crystal & space group & case & functional & average volume per atom [Å^3/atom] & measured \\
\hline
Hf2S & P63/mmc & +0.75% biaxial strain in the (0001) plane & HSE06 hybrid DFT & 19.6 & - \\
rhombohedral La2Ge2S & R-3m & - & PET-OMAD-S (machine-learned potential) & 24.0 & - \\
NiAs-type MgTe & P63/mmc & -3% biaxial strain in the (11-20) plane & DFT (PBEsol) & 24.9 & unstrained MgTe (P63mc): volume 32.42 Å³/atom (diffraction) \\
ScZn2SbS3O3 & P1 & - & r²SCAN+rVV10 & 15.5 & - \\
tetragonal Al2Ag2Sr & I4/mmm & - & r2SCAN meta-GGA & 22.3 & - \\
rhombohedral PbSnO3 & R3 & - & SevenNet-0 (machine-learned potential) & 19.2 & PbSnO3 (Fd-3m): volume 15.39 Å³/atom (diffraction) \\
orthorhombic InSbS3 & Cmc21 & - & HSE06+D3(BJ) & 22.5 & - \\
orthorhombic HfPd5 & Cmmm & - & DFT (PBEsol) & 15.2 & - \\
NbRuAl & P-6m2 & - & SCAN & 15.4 & - \\
hexagonal BaAs & P-62m & - & DFT (PBEsol) & 34.8 & - \\
orthorhombic LiAuNb & Cmme & at 6 GPa & PET-OMat-S (machine-learned potential) & 15.4 & - \\
hexagonal Sn2PtTi6 & P-62m & - & r²SCAN+SOC & 18.1 & - \\
orthorhombic ordered Cd0.75Hg0.25S & Amm2 & - & DFT (PBEsol) & 24.9 & - \\
tetragonal Ti2Ba3O7 & I4/mmm & - & r2SCAN meta-GGA & 14.3 & - \\
trigonal ordered In0.75Al0.25P0.5As0.5 & P3m1 & -1.5% uniaxial strain along [1-100] & HSE06 hybrid DFT & 25.5 & - \\
tetragonal Ca2AsCl & P4/mmm & - & PET-MAD-S 1.6 (machine-learned potential) & 25.8 & - \\
rhombohedral InScS2 & R3m & - & DFT (PBEsol) & 21.6 & - \\
trigonal WZrGeS6 & P3m1 & - & r²SCAN+rVV10 & 20.0 & - \\
rhombohedral Al6InN7 & R3m & +1% uniaxial strain along [0001] & r²SCAN+D3(BJ) & 11.1 & - \\
cubic PdOsAs & F-43m & - & r²SCAN+rVV10 & 15.8 & - \\
tetragonal Rh2TiNb3 & P4mm & - & DFT-LDA & 15.7 & - \\
orthorhombic Sn & Fmmm & - & SevenNet-0 (machine-learned potential) & 27.9 & Sn (I41/amd): volume 27.06 Å³/atom (298 K, diffraction) \\
hexagonal Ag2Au3Sr & P6/mmm & - & SevenNet-0 (machine-learned potential) & 21.9 & - \\
tetragonal AlAgSiSe4 & I-4 & - & DFT (PBEsol) & 23.7 & - \\
tetragonal MnSb2 & I4/mcm & - & HSEsol & 22.1 & - \\
rhombohedral In4ZnSb4S & R3m & - & DFT (PBEsol) & 31.8 & - \\
tetragonal Al2ZnTe4 & P-42m & - & PET-MAD-S 1.6 (machine-learned potential) & 30.8 & - \\
cubic Ag3Pt & Pm-3m & - & rev-vdW-DF2 & 16.8 & - \\
Fe2GaGe & Fm-3m & - & DFT (PBEsol) & 11.5 & - \\
monoclinic Ag2Au3 & C2/m & - & r2SCAN meta-GGA & 17.4 & - \\
monoclinic PbSnGe3Si3 & Pm & - & r2SCAN meta-GGA & 25.1 & - \\
orthorhombic ordered W1.5Mo0.5Ru & Cmmm & - & HSE06 hybrid DFT & 15.0 & - \\